Formula, Symmetry, System, Method, Remark, Result, experiment
Nb6W, "Fmmm, orthorhombic", -, DFT-PBE, -, DOS within ~0.2 eV of E_F 1.157 states/eV per atom, -
BaCaRu2O6, I-42m, -, SCAN, -, DOS within ~0.2 eV of E_F 0.780 states/eV per atom, -
PdNiSi2, "P21, monoclinic", +1.5% biaxial strain in the (100) plane, DFT-PBEsol, -, DOS within ~0.2 eV of E_F 0.269 states/eV per atom; strain energy per atom 2.832 meV atom⁻¹; mean biaxial stress (tension positive) 2.414 GPa, -
Au3SbBi2, "P3m1, trigonal", -, WC, -, DOS within ~0.2 eV of E_F 0.578 states/eV per atom, -
PtTe, "R-3m, rhombohedral", +0.5% biaxial strain in the (0001) plane, DFT (r2SCAN), -, DOS within ~0.2 eV of E_F 0.464 states/eV per atom; Fermi-surface average of v_F 8.050 10⁵ m/s, -
HfNbS4, -, "sheet, on the lattice of HfNbSe4", DFT-PBEsol, -, DOS within ~0.2 eV of E_F 0.482 states/eV per atom, -
MoReTe4, P-6m2, at 1.5 GPa, PBE+D3(BJ), -, DOS within ~0.2 eV of E_F 0.588 states/eV per atom; spin polarization near the Fermi level 11.82 %; max. atomic spin moment m_s 0.244 μB, -
GeHfCSn, "R3m, rhombohedral", at 3 GPa, DFT-PBEsol, -, DOS within ~0.2 eV of E_F 0.400 states/eV per atom; Fermi-surface average of v_F 7.247 10⁵ m/s, -
TaTi4C5, R-3m, +3% uniaxial strain along [0001], DFT (r2SCAN), -, DOS within ~0.2 eV of E_F 0.212 states/eV per atom; strain energy per atom 13.75 meV atom⁻¹; uniaxial stress σ (positive in tension) 14.34 GPa, -
ScRuBi2O6, "R3, rhombohedral", -, rSCAN, -, DOS within ~0.2 eV of E_F 0.361 states/eV per atom; spin polarization near the Fermi level -99.98 %; max. atomic spin moment m_s 0.776 μB, -
Nb2Ta2HfC5, "R-3m, rhombohedral", -, DFT (r2SCAN), -, DOS within ~0.2 eV of E_F 0.258 states/eV per atom, -
PtIrSi2, "P21/m, monoclinic", +1.5% biaxial strain in the (001) plane, revTPSS, -, DOS within ~0.2 eV of E_F 0.144 states/eV per atom, -
SnGeTe4, -, sheet, DFT-PBE, -, DOS within ~0.2 eV of E_F 0.581 states/eV per atom, -
TiHfSi4, "Amm2, orthorhombic", -, MS2, -, DOS within ~0.2 eV of E_F 0.215 states/eV per atom, -
Mn6RuPtN2, P4/mmm, -, DFT-PBEsol, doubtful, DOS within ~0.2 eV of E_F 0.905 states/eV per atom; spin polarization near the Fermi level 28.27 %; max. atomic spin moment m_s 3.090 μB, -
ZnCd2Se3, "I4/mmm, tetragonal", -, DFT-PBE, doubtful, DOS within ~0.2 eV of E_F 0.213 states/eV per atom, -
ReMo2WTe8, -, 2D sheet, optB86b-vdW, -, DOS within ~0.2 eV of E_F 0.322 states/eV per atom; spin polarization near the Fermi level 7.42 %; max. atomic spin moment m_s 0.301 μB, -
FeNbTe3, P21/m, spins ferromagnetic, r2SCAN+rVV10, -, DOS within ~0.2 eV of E_F 0.414 states/eV per atom; spin polarization near the Fermi level -19.25 %; max. atomic spin moment m_s 2.585 μB, -
SnCuAg2, "Pmn21, orthorhombic", -, DFT-PBEsol, -, DOS within ~0.2 eV of E_F 0.269 states/eV per atom, -
ZrSrC2I2, "Cm, monoclinic", +2.4% biaxial strain in the (001) plane, r2SCAN+rVV10, -, DOS within ~0.2 eV of E_F 0.329 states/eV per atom, -
TiSi, "Cmmm, orthorhombic", +1% uniaxial strain along [100], DFT (LDA), -, DOS within ~0.2 eV of E_F 0.516 states/eV per atom; strain energy per atom 0.372 meV atom⁻¹; uniaxial stress σ (positive in tension) 1.301 GPa, -
MoTaS4, -, 2D sheet, DFT (LDA), -, DOS within ~0.2 eV of E_F 0.405 states/eV per atom, -
ZrAgS2, "R3m, rhombohedral", -, DFT (r2SCAN), -, DOS within ~0.2 eV of E_F 0.399 states/eV per atom; Fermi-surface average of v_F 4.732 10⁵ m/s, -
VZrHfSe6, -, "2D sheet, +2% biaxial strain in its plane", PW91, -, DOS within ~0.2 eV of E_F 0.611 states/eV per atom; spin polarization near the Fermi level 34.23 %; max. atomic spin moment m_s 1.783 μB, -
VHfSe4, -, "2D sheet, -0.5% uniaxial strain along a shortest lattice vector", DFT-PBEsol, -, "DOS within ~0.2 eV of E_F 0.451 states/eV per atom; spin polarization near the Fermi level 70.70 %; max. atomic spin moment m_s 1.127 μB; strain energy per atom 0.224 meV atom⁻¹; in-plane uniaxial stress (+ tensile, − compressive) -0.341 N/m", -
PbGe7, "P3m1, trigonal", -, DFT-PBEsol, -, DOS within ~0.2 eV of E_F 0.142 states/eV per atom, -
Ti2SnSrSe6, "P4/mmm, tetragonal", -, DFT-PBE, doubtful, DOS within ~0.2 eV of E_F 0.382 states/eV per atom, -
NiFe4, "Fmmm, orthorhombic", -, DFT-PBE, -, DOS within ~0.2 eV of E_F 1.043 states/eV per atom; spin polarization near the Fermi level 4.04 %; max. atomic spin moment m_s 2.427 μB, -
Ni3Pd3FeMn, "Amm2, orthorhombic", -, RPBE, -, DOS within ~0.2 eV of E_F 0.712 states/eV per atom; spin polarization near the Fermi level -52.47 %; max. atomic spin moment m_s 3.749 μB, -
fcc Sc, -, -, AM05, -, DOS within ~0.2 eV of E_F 1.861 states/eV per atom; arithmetic mean of the Voigt and Reuss shear moduli 24.47 GPa; Young's modulus (Voigt–Reuss–Hill average) 63.99 GPa; C11 72.72 GPa; C12 46.69 GPa; C44 37.30 GPa, "Sc (P63/mmc): shear modulus 29.4 GPa (298 K), Young's modulus 74.4 GPa (CRC handbook value)"
TiSnN2, "R-3m, rhombohedral", at 5 GPa, DFT (LDA), -, DOS within ~0.2 eV of E_F 0.175 states/eV per atom; Fermi-surface average of v_F 2.720 10⁵ m/s, -
Fe3CoS2Se2, Pm, -2% uniaxial strain along [100], DFT-PBEsol, -, DOS within ~0.2 eV of E_F 0.761 states/eV per atom; strain energy per atom 3.774 meV atom⁻¹; uniaxial stress σ (positive in tension) -4.618 GPa, -